| Compound | Space group | Case | Method | Remark | Result | expt. |
|---|---|---|---|---|---|---|
| BaCu₃O₄ (barium copper oxide) | Cmmm | substitutional Bi on the Cu site (Bi_Cu) (site 1 of 2), 16.7% Bi | DFT (r2SCAN) | - | density of states within about 0.4 eV of the Fermi level 0.193 states/eV per atom; spin polarisation near the Fermi level -65.15 %; net spin moment of the cell 2 μB; largest spin moment on one atom 0.523 μB | - |
| Sc2Te | I4/mmm | - | r2SCAN+SOC | - | density of states within about 0.4 eV of the Fermi level 0.854 states/eV per atom | - |
| Sr₃Al₂SnO₉ (strontium aluminum tin oxide) | P-3m1 | - | MS-B86bl | - | density of states within about 0.4 eV of the Fermi level 0.578 states/eV per atom | - |
| V₄GaSiN₂ | P-6m2 | substitutional In on the vanadium site (In_V) (site 1 of 2), 1 in 16 | rSCAN | - | density of states within about 0.4 eV of the Fermi level 0.704 states/eV per atom | - |
| intermetallic LaZnAl | P4/nmm | - | hybrid DFT (HSE06) | - | density of states within about 0.4 eV of the Fermi level 0.600 states/eV per atom | - |
| intermetallic Ru₂PtCuAl₂ | Cmmm | - | DFT (PBEsol) | - | density of states within about 0.4 eV of the Fermi level 0.807 states/eV per atom | - |
| Ta₃S₂ (tantalum sulfide) | I4/mmm | substitutional Hf on the Ta site (Hf_Ta) (10-fold site), 1 in 15 | rVV10 | - | density of states within about 0.4 eV of the Fermi level 0.566 states/eV per atom | - |
| Ga₄PSb₃ | R3m | substitutional Mg on the Ga site (Mg_Ga) (site 1 of 4), 1 in 16 | DFT (PBEsol) | - | density of states within about 0.4 eV of the Fermi level 0.138 states/eV per atom | - |
| Zr₃NiAuCuAl₃ | P3 | - | HISS+SOC | - | density of states within about 0.4 eV of the Fermi level 0.318 states/eV per atom | - |
| IrRh5Al6 | C2/m | Zn substituting for Al (next to 2 Ir and 6 Rh), 1 in 18 | DFT (r2SCAN) | - | density of states within about 0.4 eV of the Fermi level 0.269 states/eV per atom | - |
| intermetallic Ca₂ZnGa₄Al₃ | P-4m2 | - | vdW-DF3-opt1 | - | density of states within about 0.4 eV of the Fermi level 0.228 states/eV per atom | - |
| low-temperature orthorhombic lanthanum cuprate | - | - | vdW-DF2 | - | density of states within about 0.4 eV of the Fermi level 0.150 states/eV per atom | - |
| intermetallic ZrTaIr₂ | P4/mmm | neutral Zr-on-Ta antisite (Zr_Ta), 32-atom cell | r2SCAN+SOC | - | density of states within about 0.4 eV of the Fermi level 0.688 states/eV per atom | - |
| Mg3HfCo8 | P3m1 | neutral Co vacancy (site 1 of 4), 36-atom cell | DFT (r2SCAN) | - | density of states within about 0.4 eV of the Fermi level 0.823 states/eV per atom; spin polarisation near the Fermi level -55.99 %; net spin moment of the cell 32.55 μB; largest spin moment on one atom 1.749 μB | - |
| vanadium disilicide | I4/mmm | substitutional Pb on the Si site (Pb_Si), 1 in 18 | vdW-DF3-opt2 | - | density of states within about 0.4 eV of the Fermi level 0.454 states/eV per atom | - |
| Eu₂GeSe₄ | P2₁ | - | DFT (r2SCAN) | - | density of states within about 0.4 eV of the Fermi level 1.798 states/eV per atom; spin polarisation near the Fermi level 96.27 %; largest spin moment on one atom 6.921 μB | ordered moment 6.92 μB (for Eu, 2.2 K, saturation magnetisation at 5.5 T) |
| TiAl₃N₄ (titanium aluminum nitride) | I4/mmm | - | rSCAN | - | density of states within about 0.4 eV of the Fermi level 0.272 states/eV per atom | - |
| intermetallic Mg₁₀NiRh₇Bi₂ | Imm2 | middle pair | DFT (PBEsol) | - | density of states within about 0.4 eV of the Fermi level 0.527 states/eV per atom; interaction energy of the pair (negative for attraction) -0.007 eV | - |
| intermetallic CrCo₂Ga | P4/mmm | neutral H interstitial defect (Hᵢ), 32-atom cell | DFT (r2SCAN) | - | density of states within about 0.4 eV of the Fermi level 0.761 states/eV per atom | - |
| ZrFe4Al8 | I4/mmm | neutral Zr-on-Fe antisite, 26-atom cell | DFT (r2SCAN) | - | density of states within about 0.4 eV of the Fermi level 0.466 states/eV per atom; spin polarisation near the Fermi level -21.22 %; net spin moment of the cell 10.21 μB; largest spin moment on one atom 1.996 μB | - |
| intermetallic Hf₃V₃Nb₂Co₄ | I4/mmm | - | DFT (PBEsol) | - | density of states within about 0.4 eV of the Fermi level 1.248 states/eV per atom; spin polarisation near the Fermi level 10.63 %; largest spin moment on one atom 0.729 μB | - |
| Zr | Fm-3m | neutral Zr vacancy, 27-atom cell | DFT (r2SCAN) | - | density of states within about 0.4 eV of the Fermi level 1.359 states/eV per atom | - |
| Zr₅Pb₃Sb (zirconium lead antimonide) | P6₃/mcm | neutral Zr-on-Pb antisite (Zr_Pb), 36-atom cell | BEEF-vdW | - | density of states within about 0.4 eV of the Fermi level 0.643 states/eV per atom | - |
| intermetallic ZrV₂Ga₄ | I4/mmm | - | LAK | - | density of states within about 0.4 eV of the Fermi level 0.423 states/eV per atom | - |
| intermetallic Ti₂Pt₂Pd | P4/mbm | - | SCAN+rVV10 | - | density of states within about 0.4 eV of the Fermi level 0.564 states/eV per atom | - |
| D022 VPt₃ | - | - | DFT (PBEsol) | - | density of states within about 0.4 eV of the Fermi level 0.932 states/eV per atom; spin polarisation near the Fermi level 17.98 %; largest spin moment on one atom 0.534 μB | VPt3 (phase not stated): ordered moment 1 μB (for V, 1.7 K, atomically ordered) |
| Ti₂MoSb (titanium molybdenum antimonide) | P4/mmm | substitutional Ag on the Ti site (Ag_Ti), 1 in 16 | hybrid DFT (HSE06) | - | density of states within about 0.4 eV of the Fermi level 0.494 states/eV per atom | - |
| intermetallic RePtFe₂ | C2/m | - | DFT (PBEsol) | not the ground state | density of states within about 0.4 eV of the Fermi level 1.130 states/eV per atom; spin polarisation near the Fermi level 5.61 %; largest spin moment on one atom 0.934 μB; energy of mixing from ReFe and PtFe in the Pmma structure 85.19 meV/atom | - |
| ZrPtS₂Se₂ | P-3m1 | substitutional Bi on the Se site (Bi_Se), 1 in 8 | rVV10 | - | density of states within about 0.4 eV of the Fermi level 0.405 states/eV per atom | - |
| manganese distannide | I4/mcm | substitutional Ru on the Mn site (Ru_Mn), 12.5% Ru | hybrid DFT (HSE06) | - | density of states within about 0.4 eV of the Fermi level 0.405 states/eV per atom; spin polarisation near the Fermi level -13.47 %; net spin moment of the cell 26.98 μB; largest spin moment on one atom 4.285 μB | - |
| anti-NiAs-type niobium mononitride | - | substitutional Co on the Nb site (Co_Nb), 1 in 24 | DFT (PBEsol) | - | density of states within about 0.4 eV of the Fermi level 0.285 states/eV per atom; spin polarisation near the Fermi level -17.64 %; net spin moment of the cell 2.18 μB; largest spin moment on one atom 1.840 μB | - |
| Sc₃O (scandium oxide) | P6₃/mcm | neutral C interstitial defect (Cᵢ), 24-atom cell | DFT-LDA | - | density of states within about 0.4 eV of the Fermi level 1.068 states/eV per atom | - |